First-principles data

Al4CdAs4Se [R3m, #160] / r²SCAN / mass per unit volume: 4.171 g/cm3 / ⟨dNN⟩: 2.465 angstrom / unit cell dimension a: 4.050 angstrom / lattice constant c: 50.36 angstrom / average of the 4 shortest interatomic distances from the Se site: 2.585 angstrom
MgCd3S2Se2 [Fmm2] / r²SCAN (remark: without LO-TO splitting) / top zone-centre optical mode: 326 cm⁻¹
AlHg2CuTeS3 [P1, #1] / MACE-MPA-0 (machine-learned potential) / atomic volume: 24.9 Å3/atom
tetragonal ZrO2, strained +4.5% in shear between [100] and [001] / r2SCAN+D3(BJ) (remark: without LO-TO splitting) / top zone-centre optical mode: 658 cm⁻¹ [lab value: unstrained ZrO2 (tetragonal, P42/nmc): highest zone-centre phonon 648 cm⁻¹ (powder, Raman spectroscopy)]
Al2InP2Sb [Cm, #8] / OFR2 (remark: doubtful: it includes the strain energy of another functional's geometry) / ΔHf: -0.34 eV atom⁻¹
SrCaSTe [R3m, #160] / PBEsol / static εr: 12.4
Zn3PbSe2Te2 [Pm, #6] / HSE06 / mass per unit volume: 5.878 g/cm3 / ⟨dNN⟩: 2.560 angstrom / unit cell dimension a: 7.179 angstrom / length of lattice vector b: 4.325 angstrom / lattice constant c: 8.090 angstrom / cell angle beta (conventional cell): 113.3 °
ScSbFe2O6 [R3] / PBEsol (remark: not the ground state) / atomic volume: 11.2 Å3/atom